First-principles data

Formula & Symmetry & System & Method & Remark & Result & observed \\
\hline
FeCo2PtNi4 & P-4m2 & - & MACE-MPA-0 (machine-learned potential) & without LO-TO splitting & top zone-centre optical mode 242 cm⁻¹ & - \\
cubic silver selenide & Pn$\bar{3}$m & at 1 GPa & PBE0@PBE & - & computed direct band gap 3.391 eV & Ag2Se (P212121) at ambient pressure: band gap = 0.08 eV (293 K) \\
A-type lanthana & - & +1.5% biaxial strain in the (0001) plane & PBEsol & - & volume per atom 16.1 Å³ per atom & unstrained La2O3 (Ia-3): volume = 18.62 Å³/atom (diffraction) \\
trigonal GaSbN$_{2}$ & P3m1 & at 0.5 GPa & PBE & - & volume per atom 16.6 Å³ per atom & - \\